At the GW (G0W0 from r²SCAN) level, In4GaP4Sb [Imm2] (at 4.5 GPa) shows a computed smallest direct gap of 1.157 eV.
According to LDA+SOC, InS4Sb [P2/m] (under uniaxial strain of -1% in the [010] direction) has a computed smallest direct gap of 0.616 eV.
At the MS1 level, As2CdP2Sn2Zn [C2] (under uniaxial strain of +3% in the [001] direction) shows a computed smallest direct gap of 0.292 eV.
At the DSH level, Li3NbO4 [I4/mmm] (at 6 GPa) shows a computed smallest direct gap of 3.569 eV.
According to DFT-HSE06, HfN2Sr [P4/nmm] (at the lattice parameters of BaHfN2) has a computed smallest direct gap of 2.674 eV.
According to DFT-HSE06, Mg2STe [R3m] ((0001) plane strained biaxially by +3%) has a computed smallest direct gap of 2.444 eV.
At the DFT-PBEsol level, Al2As2GaSb [Cm] shows a computed smallest direct gap of 0.803 eV.
At the HSE06+D3(BJ) level, AsAuS2 [Cm] shows a computed smallest direct gap of 0.722 eV.
According to DFT-HSE06, GeHgK2Se4 [I-42m] has a computed smallest direct gap of 2.605 eV.
According to r²SCAN0+SOC, AlAs2Ga4Sb3 [Imm2] has a computed smallest direct gap of 1.540 eV.
At the DFT-HSE06 level, AuBa2O6Y [Fm-3m] shows a computed smallest direct gap of 3.343 eV.
At the DFT-HSE06 level, AlF6LiRb2 [P-3m1] shows a computed smallest direct gap of 9.126 eV.
At the MS-PBEl level, Cd3SeTe3Zn [Pmm2] shows a computed smallest direct gap of 0.799 eV.
At the evGW0@r²SCAN level, Al2AsBP2 [P3m1] ((10-10) biaxial strain, ε_∥ = -1.5%, ε_⊥ = 0) shows a computed smallest direct gap of 2.353 eV.
According to DFT-HSE06, MgO [P3m1] has a computed smallest direct gap of 5.238 eV. When MgO (Fm-3m) is measured, the band gap is 7.8 eV.
According to AM05, Tl2ZnGeS4 [I-42m] (on the lattice of Tl2CdGeS4) has a computed smallest direct gap of 0.808 eV.